Calculated properties

We ran r2SCANh on InAl2As3 (Cmc21) and found that its theoretical bandgap is 2.26 eV.
We ran r²SCAN on Mg$_{2}$O$_{3}$Sc (P$\bar{3}$m1, #164) and found that its atomic volume is 9.9 Å3/atom.
We ran r2SCAN+rVV10 on AlTe$_{2}$Tl (I4/mcm, #140) and found that its G is 17 GPa and its elastic modulus (E) is 43 GPa.
When a (110)-oriented surface of Ba$_{2}$Pd (P4$_{2}$/mnm, #136) is calculated with GGA-PBEsol, the γ$_{surf}$ is 0.45 J m⁻².
When bismuth orthoarsenate (BiAsO$_{4}$) (I4$_{1}$/a, #88) is calculated with r²SCAN, the theoretical bandgap is 3.55 eV.
When Al$_{3}$As$_{4}$Tl (Pmn2$_{1}$, #31) is calculated with HSE, the theoretical bandgap is 1.46 eV.
We ran r²SCAN on Cu$_{2}$MgZn (Fm$\bar{3}$m, #225) and found that its atomic volume is 13.5 Å3/atom.
When a (20$\bar{2}$1)-oriented surface of CoSn-type iron monostannide is calculated with r²SCAN, the γ$_{surf}$ is 1.11 J m⁻².
When Ge$_{3}$Si (R$\bar{3}$, #148) is calculated with r2SCANh, the formation enthalpy is 0.20 eV atom⁻¹.
We ran r2SCAN, for the best-conducting or the mean polarisation on AlN$_{8}$Zr$_{6}$ (P3m1, #156) and found that its energy of the lowest-lying plasmon mode for the most conducting or the mean polarization is 2.01 eV.
We ran r²SCAN on beta-BaCu$_{2}$S$_{2}$ (element: Ba) and found that its r2SCAN ω$_{min}$ over optical modes at Γ and cell-doubling modes is 50 cm-1.
When GeIrP (Pmn2$_{1}$, #31) (temperature: 300) is calculated with Boltzmann equation in PET-MAD, on a structure that the potential relaxed and DFT didn't, the average lattice thermal conductivity at 300 K from the Boltzmann transport equation with a machine-learned potential is 23.16 W/m·K, the lattice thermal conductivity along the most conductive direction at 300 K from the Boltzmann transport equation with a machine-learned potential is 26.36 W/m·K, the lowest principal lattice thermal conductivity (LTC) at 300 K from a phonon BTE calculation with a machine learning potential (MLP) is 20.62 W/m·K, the max-to-min anisotropy ratio of the phonon thermal conductivity at 300 K from BTE calculations with a machine-learned force field is 1.28, the average isotopically pure lattice thermal conductivity at 300 K (BTE, machine-learning potential) is 24.33 W/m·K and the mean relative phonon linewidth at 300 K (BTE, machine-learning potential) is 0.53 %.
We ran r²SCAN on a (031)-oriented surface of NbO$_{6}$TiY (P2$_{1}$/c, #14) and found that its γ$_{surf}$ is 1.23 J m⁻².
When FInO$_{3}$Te (P2$_{1}$/c, #14) is calculated with r²SCAN, the bulk modulus K is 42 GPa.
We ran a photodiode's simulation (drift-diffusion, with HSE06's gap and AMSET on r2SCAN's bands) on γ′-divanadium pentoxide (wavelength: 248, thickness: 2000, diameter: 80, bias: 5, gap: HSE06, bands: semilocal) and found that its QE (λ = 248 nm) is 100 %.
When Al$_{2}$O$_{13}$Si$_{2}$SnTi$_{2}$ (P312, #149) (temperature: 300) is calculated with r²SCAN, the highest principal lattice thermal conductivity (LTC) at 300 K from an r2SCAN phonon BTE calculation is 16.21 W/m·K, the isotopically pure average lattice thermal conductivity at 300 K (r2SCAN, BTE) is 14.58 W/m·K, the 4ph scattering rate Γ$_{4ph}$ normalised by the total rate for heat-carrying modes at 300 K (BTE with r2SCAN force constants) is 3.0 %, the r2SCAN BTE mean free path Λ$_{50}$ at 50% thermal conductivity accumulation at 300 K is 132.4 nm, the κ$_{L}$ along a at 300 K (BTE, r2SCAN) is 16.21 W/m·K and the r2SCAN lattice thermal conductivity κ$_{L}$ in the b direction at 300 K from the phonon Boltzmann equation is 16.21 W/m·K.
When Mg$_{4}$N$_{12}$TeV$_{6}$ (I$\bar{4}$3m, #217) is calculated with HSE, the theoretical bandgap is 2.20 eV.
When lutetium disilicate (Lu$_{2}$Si$_{2}$O$_{7}$) (C2/m, #12) (temperature: 300) is calculated with Boltzmann equation in PET-MAD, on a structure that the potential relaxed and DFT didn't, the average lattice thermal conductivity at 300 K from the Boltzmann transport equation with a machine-learned potential is 7.68 W/m·K, the lattice thermal conductivity along the most conductive direction at 300 K from the Boltzmann transport equation with a machine-learned potential is 9.47 W/m·K, the lowest principal lattice thermal conductivity (LTC) at 300 K from a phonon BTE calculation with a machine learning potential (MLP) is 5.91 W/m·K, the max-to-min anisotropy ratio of the phonon thermal conductivity at 300 K from BTE calculations with a machine-learned force field is 1.60, the average isotopically pure lattice thermal conductivity at 300 K (BTE, machine-learning potential) is 7.69 W/m·K and the mean relative phonon linewidth at 300 K (BTE, machine-learning potential) is 2.06 %. Experimentally, it has a thermal conductivity of 4.4 W/(m K) (295 K).
We ran Boltzmann equation in PET-MAD, on a structure that the potential relaxed and DFT didn't on Ca$_{2}$KO$_{4}$Sc (Cmmm, #65) (temperature: 300, grain: 20) and found that its average lattice thermal conductivity at 300 K for a grain size of 20 nm (BTE, machine-learning potential) is 4.36 W/m·K.
We ran LDA on Li$_{3}$N$_{6}$O$_{10}$Y$_{13}$ (P4/mmm, #123) (compare: mixture) and found that its LDA equilibrium volume is 12.93 Å3/atom and its E$_{f}$ (LDA) is -2.832 eV atom⁻¹.
We ran r2SCAN, Reuss's bound at 300 K on Cu$_{3}$Sn (P6$_{3}$/mmc, #194) and found that its r2SCAN Reuss-averaged bulk modulus at 300 K is 111.7 GPa. Measurements on Cu3Sn (Pmmn) find a bulk modulus of 113.8 GPa (ultrasonic pulse-echo).
When C$_{2}$NbTi (R$\bar{3}$m, #166) is calculated with r²SCAN, the Fermi velocity (RMS average) is 6.84 10⁵ m/s, the plasma frequency along the a axis is 5.80 eV, the plasma frequency ω$_{p}$ along b is 5.80 eV and the c-axis plasma energy ħω_p is 6.03 eV.
We ran r²SCAN on the (100) surface of Cs2Au3 (Immm) and found that its γ$_{surf}$ is 0.20 J m⁻².
When LaB3O6 (Cc) is calculated with HSE, the atomic volume is 9.4 Å3/atom. In experiments on LaB3O6 (C2/c), the volume is 10.53 Å³/atom (diffraction).
We ran r2SCAN+rVV10 on CaLi$_{2}$Pd$_{2}$SbSnY (P$\bar{4}$m2, #115) and found that its magnetic moment per atom is 0.00 μB per atom.
We ran r2SCAN with the gap of HSE06, with independent particles on corundum-type Mg$_{4}$Nb$_{2}$O$_{9}$ and found that its largest principal static electronic refractive index n(0) is 1.98 and its oscillator energy in the single-oscillator model of refractive index dispersion is 9.3 eV.
We ran MPB, on r2SCAN with the gap of HSE06 on O$_{4}$ThTi (I4$_{1}$/a, #88) and found that its lower wavelength bound of a waveguide's anomalous-dispersion regime is 573 nm.
We ran phonons alone in r2SCAN, at 300 K on LuN$_{2}$Sc$_{2}$ (P$\bar{3}$m1, #164) and found that its r2SCAN electron mean free path at 300 K is 10.5 nm.
When BaBi$_{4}$Cs$_{3}$O$_{12}$ (Im$\bar{3}$m, #229) is calculated with r2SCAN+rVV10, the bulk modulus K is 116 GPa.
We ran r2SCAN+U on Ni$_{2}$O$_{4}$Pd (Cmmm, #65) and found that its magnetic moment per atom is 0.00 μB per atom.
We ran r2SCAN+rVV10 on Dy6MgSc2HfSe11S3 (P2/m) and found that its G is 39 GPa and its elastic modulus (E) is 101 GPa.
When Al$_{28}$Cd$_{3}$CrSb$_{32}$ (P$\bar{4}$3m, #215) is calculated with r2SCAN+rVV10, the atomic volume is 29.5 Å3/atom.